First-principles data

[r2SCAN+D3(BJ)-ATM+SOC] CdZn3S3Se (Amm2), N substituting for S (next to 4 Zn), 1 in 12: calculated largest gap near EF = 1.510 eV, calculated gap between the highest occupied and lowest unoccupied levels = 0.000 eV
[HSE06 hybrid DFT] LiTl2GaF6 (P-3m1), neutral Li interstitial, 30-atom cell (remark: doubtful: a missing or small moment may come from starting with too little spin, or none): calculated largest gap near EF = 5.628 eV, calculated gap between the highest occupied and lowest unoccupied levels = 0.000 eV
[DFT (PBEsol)] NaSr4B3N6 (Im-3m): calculated largest gap near EF = 1.950 eV, calculated gap between the highest occupied and lowest unoccupied levels = 1.950 eV
[HSE06+D3(BJ)] HHfITe (R3m, no. 160), neutral antisite tellurium on the iodine sublattice, cell size N_atoms = 28: calculated largest gap near EF = 2.016 eV, calculated gap between the highest occupied and lowest unoccupied levels = 0.000 eV
[DD-r2SCANH] tetragonal LaVO4 (I41/amd), Fe substituting for V, 1 in 6: calculated largest gap near EF = 3.315 eV, calculated gap between the highest occupied and lowest unoccupied levels = 3.315 eV, net spin magnetic moment per cell = 3 Bohr magnetons, max. atomic spin moment ms = 2.522 Bohr magnetons; vs measured: LaVO4 (P21/c): optical gap = 3.4 eV (roughly, from a Tauc plot that assumes an indirect gap, at room temperature, by diffuse reflectance, on a polycrystal)
[r2SCAN meta-GGA] rhombohedral lanthanum gallium oxide, chromium substituting for gallium, substituted fraction x = 1/8: calculated largest gap near EF = 3.394 eV, calculated gap between the highest occupied and lowest unoccupied levels = 3.394 eV; vs measured: undoped LaGaO3 (orthorhombic perovskite, Pnma): band gap = 4.4 eV
[B3LYP] dilithium oxide (Fm-3m, no. 225): calculated largest gap near EF = 7.206 eV, calculated gap between the highest occupied and lowest unoccupied levels = 7.206 eV; vs measured: band gap = 8.0 eV (single crystal)
[r2SCAN meta-GGA] ordered GaP₀.₅As₀.₂₅Sb₀.₂₅ (Pm, no. 6): calculated largest gap near EF = 0.313 eV, calculated gap between the highest occupied and lowest unoccupied levels = 0.313 eV